Simulation summary

Formula	Space group	Case	Theory	Atomic volume [A^3/atom]	measured
NbI2Br2	#8	-	r²SCAN+rVV10	32.7	-
Na2H(OH)	#10	-	DFT (PBE)	14.2	-
tungsten chloride WCl4	#5	-	r²SCAN+U+rVV10	23.6	-
GdRuSi	P4/nmm	-	DFT (r2SCAN)	19.6	volume = 19.11 Å³/atom (diffraction)
lithium manganese fluoride LiMnF3	#161	-	DFT (r2SCAN)	10.9	-
platinum gold bromide PtAu2Br6	#12	-	r²SCAN+rVV10	28.9	-
Nb2Rh6B	P4/mmm	-	DFT (r2SCAN)	13.8	-
CsAcSiS4	#19	-	HSEsol	28.8	-
nickel iron fluoride NiFeF5	#5	-	r²SCAN+U	11.5	-
lithium copper arsenide Li2CuAs	#216	-	DFT (PBE)	13.4	-
actinium nickel oxide Ac2NiO4	#139	-	r²SCAN+U	14.6	-
LiCa2AlSn2 intermetallic	#11	without spin polarization	DFT (PBE)	25.1	-
lanthanum bismuth thorium selenide LaBiThSe2	#62	-	r²SCAN+rVV10	29.4	-
Rb2Tl(BF4)3	#44	-	DFT (PBE)	18.2	-
U2CSe2	#62	-	r²SCAN+rVV10	20.5	-
lanthanum nickel iodide La2Ni2I	#194	-	r²SCAN+rVV10	25.7	-